| Crystal | Space group | Case | Theory | Remark | Result | experiment |
|---|---|---|---|---|---|---|
| ordered Mg0.5Zn1.5Cu | Cmmm, orthorhombic | - | DFT-HSE06 | - | DOS within ~0.4 eV of EF 0.243 states/eV per atom; largest normal-mode wavenumber at the simulation cell's Brillouin-zone center 293.0 cm^-1 | - |
| BaGeTeO6 | P-6c2, hexagonal | - | DFT-r2SCAN | - | electron effective mass 0.50 m0 | - |
| SnMo3Ti3Ge | R3, rhombohedral | - | DFT-HSE06 | - | DOS within ~0.2 eV of EF 0.731 states/eV per atom | - |
| Na | Im-3m | -1.5% biaxial strain in the (111) plane | HISS | doubtful: the k-mesh, or the interpolation on it, may be too coarse | volume 37.7 Å3/atom | unstrained Na (Im-3m): volume = 37.71 Å³/atom (5 K, diffraction) |
| AlW2C | P63/mmc, hexagonal | (10-10) in-plane biaxial strain of -2.25% | DFT-r2SCAN | - | c lattice constant 13.36 angstrom; ρ_calc 13.15 g/cm³; average nearest-neighbor distance 2.261 angstrom; distance from aluminum to the closest atom in its first coordination shell 2.723 angstrom; longest Al–neighbour distance in the first coordination sphere 3.012 angstrom; out-of-plane strain normal to (10-10) 2.079 % | - |
| ordered Cs1.5Li1.5As | R-3m, rhombohedral | - | SCAN+rVV10 | - | directional harmonic mean hole mass ⟨1/mh*⟩⁻¹ 1.927 m0 | - |
| Mo3S3Se2Te | P3m1 | +1.6% uniaxial strain along [1-100] | GFN1-xTB (tight binding) | doubtful: it relaxed to a cell whose proportions differ from the given one's by over 8%; without LO-TO splitting | top zone-centre optical mode 378 cm^-1 | - |
| V2Mn3Al | Cmmm | +0.8% uniaxial strain along [100] | DFT-PBEsol | doubtful | lowest zone-center optical phonon frequency (negative if imaginary) 178.8 cm^-1 | - |
| ZnSn4SeTe4 | I4mm | - | DFT (LDA) | - | volume 27.9 Å3/atom | - |
| akimotoite (MgSiO3) | R-3 | +1.5% uniaxial strain along [1-100], other dimensions held | DFT-r2SCAN | - | average nearest-neighbor distance 1.816 angstrom; distance from magnesium to the closest atom in its first coordination shell 1.995 angstrom; longest Mg–neighbour distance in the first coordination sphere 2.196 angstrom | - |
| Sn3TeSe5 | R3, rhombohedral | (0001) in-plane biaxial strain of -1.5% | r²SCAN+rVV10 | - | lowest zone-center optical phonon frequency (negative if imaginary) 58.34 cm^-1 | - |
| NbPb2ScO6 | Amm2, orthorhombic | - | DFT-r2SCAN | - | ΔEf -2.56 eV per atom | - |
| Zr4HfS3Se7 | P3m1, trigonal | ε_[11-20] = +3%, uniaxial | r²SCAN+D3(BJ) | - | energy relative to the unstrained structure 7.806 meV/atom; longitudinal stress in uniaxial tension (+) or compression (−) 3.314 GPa | - |
| HgCoC4N4Se3S | P1, triclinic | - | MACE-MPA-0 (machine-learned potential) | - | bulk modulus B0 9 GPa | - |
| MgTl | Pm-3m | on the lattice of LiTl | DFT-r2SCAN | - | DOS within ~0.2 eV of EF 0.284 states/eV per atom; mean carrier speed at the Fermi energy 18.02 10⁵ m/s | - |
| Ti5Pd | Cmmm | - | r²SCAN+SOC | - | ΔEf -0.18 eV per atom | - |
| Al2STe2 | Imm2 | - | DFT-PBEsol | - | orientationally averaged refractive index in the long-wavelength limit 2.661 | - |
| Zn7S2Se3Te2 | R3m | - | AM05 | doubtful: it includes the strain energy of another functional's geometry | ΔEf -0.50 eV per atom | - |
| Sn2Zn2GeO8 | C2, monoclinic | - | r²SCAN+D3(BJ)-ATM | doubtful: it includes the strain energy of another functional's geometry | formation energy referenced to the C2/m phases of Zn2Ge3O8 and Zn2Sn3O8 17.17 meV/atom | - |
| ZrSc2N3 | Immm, orthorhombic | ε_[010] = -1%, uniaxial | DFT-r2SCAN | - | DOS within ~0.2 eV of EF 0.185 states/eV per atom; energy relative to the unstrained structure 1.618 meV/atom; longitudinal stress in uniaxial tension (+) or compression (−) -4.604 GPa | - |
| hawleyite (CdS) | - | - | DFT-r2SCAN | - | orientation-averaged phonon thermal conductivity at room temperature 15.86 W/m-K; isotopically pure lattice thermal conductivity κ_pure at room temperature, averaged over x, y and z 16.75 W/m-K | CdS (P63mc): thermal conductivity = 0.2 W/(cm K) (300 K) |
| Hg2Pb3S3Te2 | R3m, rhombohedral | - | HSE03+SOC | doubtful: the gap is so narrow that the bands may be crossed or inverted | calculated energy band gap 0.14 eV | - |
| α-VSr2O4 | - | +2.4% biaxial strain parallel to (100), zero out-of-plane strain | MACE-MPA-0 (machine-learned potential) | without LO-TO splitting | top zone-centre optical mode 437 cm^-1 | unstrained VSr2O4 (I4/mmm): highest zone-centre phonon = 605 cm⁻¹ (polycrystal, 280 K, Lorentz fit to infrared reflectivity) |
| ZrTiSeTe3 | P3m1, trigonal | - | HISS | - | calculated energy band gap 0.37 eV | - |